{"compound": "Au4Zn", "space_group": "R-3m", "system": "-1.2% biaxial strain in the (0001) plane", "method": "DFT (PBE)", "average in-plane stress (tensile positive) [GPa]": -2.368}
{"compound": "orthorhombic O4SnZn2", "space_group": "Pbam", "system": "ε_biax = -0.5% in the (001) plane", "method": "DFT (PBEsol)", "strain energy [meV atom⁻¹]": 0.392, "average in-plane stress (tensile positive) [GPa]": -1.286}
{"compound": "orthorhombic Co3NiSi8", "space_group": "Cmmm", "system": "under uniaxial strain of -2% in the [010] direction", "method": "DFT (r2SCAN)", "V/N [Å³ per atom]": 12.5}
{"compound": "tetragonal InSe", "space_group": "I4/mcm", "system": "fixed InTe cell", "expt.": "unstrained InSe (rhombohedral, R3m): smallest direct gap 1.35 eV", "method": "DFT (r2SCAN)", "theoretical minimum direct energy gap [eV]": 0.731}
{"compound": "CuF2", "space_group": "P42/mnm", "system": "-2.4% biaxial strain in the (001) plane", "expt.": "CuF2 (P21/c): ordered moment 0.75 μB (for Cu, at 1.9 K, by neutron diffraction, on a powder)", "method": "DFT (PBEsol)", "average DOS within approximately ±0.2 eV of the Fermi level [states/eV per atom]": 0.463, "spin polarisation near the Fermi level [%]": -97.49, "largest single-site spin moment (m_max) [Bohr magnetons]": 0.729, "strain energy [meV atom⁻¹]": 3.462, "average in-plane stress (tensile positive) [GPa]": -2.157}
{"compound": "monoclinic HfO4Ti", "space_group": "Pc", "expt.": "HfO4Ti (Pbcn): density 7.21 g/cm³", "method": "DFT (PBEsol)", "density [g/cm3]": 7.533, "mean NN distance [Å]": 1.910, "unit-cell edge length a [Å]": 4.927, "b-axis length [Å]": 4.942, "unit cell dimension c [Å]": 5.294, "conventional-cell β [°]": 96.83}
{"compound": "L12 Pt3Sn", "space_group": "Pm-3m", "expt.": "a = 4.01 Å (L1_2, 298 K)", "method": "DFT (PBE)", "unit-cell edge length a [Å]": 4.060, "density [g/cm3]": 17.46, "mean NN distance [Å]": 2.871}
{"compound": "ReO3-type O3W", "system": "under uniaxial strain of -1% in the [110] direction", "expt.": "unstrained O3W (P21/c): smallest direct gap 3.5 eV (direct optical gap, photoelectrochemical)", "method": "GW (G0W0 from PBE)", "theoretical minimum direct energy gap [eV]": 2.175}
{"compound": "monoclinic Co3Mn9P7Sc2", "space_group": "Pm", "method": "DFT (PBE)", "unit-cell edge length a [Å]": 9.083, "b-axis length [Å]": 3.550, "unit cell dimension c [Å]": 9.100, "conventional-cell β [°]": 119.9}
{"compound": "monoclinic As4BGa2In", "space_group": "Pm", "method": "DFT (PBEsol)", "average As-site bond length (first coordination sphere) [Å]": 2.371}
{"compound": "MoS2", "system": "two-dimensional (2D) nanosheet", "method": "DFT (PBE)", "electron affinity (EA) [eV]": 4.30}
{"compound": "tetragonal Hg2Pt", "space_group": "P4/mmm", "system": "under uniaxial strain of +1.5% in the [110] direction", "method": "DFT (r2SCAN)", "average DOS within approximately ±0.2 eV of the Fermi level [states/eV per atom]": 0.321, "average Fermi velocity [10⁵ m/s]": 9.600, "strain energy [meV atom⁻¹]": 0.423, "uniaxial stress (+ tensile, − compressive) [GPa]": 0.455}
{"compound": "monoclinic La2LuO6Y", "space_group": "Pm", "system": "under uniaxial strain of -2% in the [001] direction", "method": "MACE-MPA-0+D3(BJ) (machine-learned potential)", "V/N [Å³ per atom]": 14.7}
{"compound": "W", "space_group": "Im-3m", "expt.": "volume 15.85 Å³/atom (298 K, diffraction)", "method": "DFT (r2SCAN)", "V/N [Å³ per atom]": 16.0}
{"compound": "trigonal As2CaCd2", "space_group": "P-3m1", "system": "ε_biax = -1.5% in the (0001) plane", "method": "DFT (PBE)", "(0001) out-of-plane strain [%]": 1.040}
{"compound": "H2CdO2", "space_group": "Cm", "system": "-2% uniaxial strain along [100]", "expt.": "H2CdO2 (P-3m1): band gap 4.45 eV (nanostructure, 40 nm, optical absorption)", "method": "DFT (PBE)", "theoretical VBM–CBM gap [eV]": 1.70}
{"compound": "2H-Se2W", "space_group": "P6_3/mmc", "expt.": "smallest direct gap 1.78 eV (2H, single crystal, 117 K, A exciton series limit, n = 2 to 5, thickness above 200 nm, exciton absorption series)", "method": "GW (G0W0 from PBE)", "remark": "doubtful", "theoretical minimum direct energy gap [eV]": 2.209}
{"compound": "cubic Al4N3P", "space_group": "P-43m", "method": "DFT (r2SCAN)", "V/N [Å³ per atom]": 12.6}
{"compound": "zinc-blende GaN", "expt.": "band gap 3.23 eV (β, 300 K, direct)", "method": "PBE0@PBE", "theoretical VBM–CBM gap [eV]": 3.39}
{"compound": "Zr2WTiSi4", "space_group": "Pm", "system": "-1.6% uniaxial strain along [100]", "method": "SevenNet-l3i5 (machine-learned potential)", "V/N [Å³ per atom]": 16.0}
{"compound": "orthorhombic AgAs2", "space_group": "Pnnm", "method": "DFT (PBE)", "average DOS within approximately ±0.2 eV of the Fermi level [states/eV per atom]": 0.255}
{"compound": "trigonal Al3In3N4P2", "space_group": "P3m1", "system": "external pressure of 3 GPa", "method": "DFT (r2SCAN)", "relative change in volume ΔV/V_0 [%]": -2.344}
{"compound": "orthorhombic GeSi5W3", "space_group": "Fmm2", "method": "WC", "remark": "doubtful", "average DOS within approximately ±0.2 eV of the Fermi level [states/eV per atom]": 0.109}
{"compound": "tetragonal CuNaSe", "space_group": "P4/nmm", "system": "under uniaxial strain of -2.4% in the [110] direction", "method": "PET-MAD-S 1.6 (machine-learned potential)", "lowest optical phonon frequency at Γ (imaginary shown as negative) [cm⁻¹]": 63.15}
{"compound": "orthorhombic GeNiPdSi", "space_group": "Pmn2_1", "system": "+0.75% [100]/[010] shear strain", "method": "DFT (PBE)", "average DOS within approximately ±0.2 eV of the Fermi level [states/eV per atom]": 0.279, "strain energy [meV atom⁻¹]": 0.207, "shear stress σ_s [GPa]": 0.621}
{"compound": "monoclinic C2GeSi9", "space_group": "Pm", "system": "under uniaxial strain of +2% in the [100] direction", "method": "PBE+D3", "average DOS within approximately ±0.4 eV of the Fermi level [states/eV per atom]": 0.099}
{"compound": "monoclinic Au2CoNiSn4", "space_group": "C2/m", "system": "ε_biax = -1.5% in the (001) plane", "method": "DFT (r2SCAN)", "average DOS within approximately ±0.2 eV of the Fermi level [states/eV per atom]": 0.457, "strain energy [meV atom⁻¹]": 4.233, "average in-plane stress (tensile positive) [GPa]": -2.313}
{"compound": "trigonal BrI5Sn3", "space_group": "P3m1", "method": "rVV10", "second-order elastic constant C13 [GPa]": 12.49, "second-order elastic constant C33 [GPa]": 24.20, "second-order elastic constant C44 [GPa]": 7.07, "ν_H": 0.316}
{"compound": "Pb2SnTiO6", "space_group": "P4mm", "method": "DFT (PBEsol)", "V/N [Å³ per atom]": 13.0}
{"compound": "hexagonal La2O3", "space_group": "P-3m1", "expt.": "band gap 5.5 eV", "method": "SCAN", "theoretical VBM–CBM gap [eV]": 4.22}
{"compound": "trigonal C7GePb7Sn", "space_group": "P3m1", "method": "MACE-MPA-0 (machine-learned potential)", "formation energy per atom [eV per atom]": 1.22}
{"compound": "orthorhombic BaMgO7Te2", "space_group": "Ama2", "method": "SevenNet-0+D3(BJ) (machine-learned potential)", "formation energy per atom [eV per atom]": -1.92}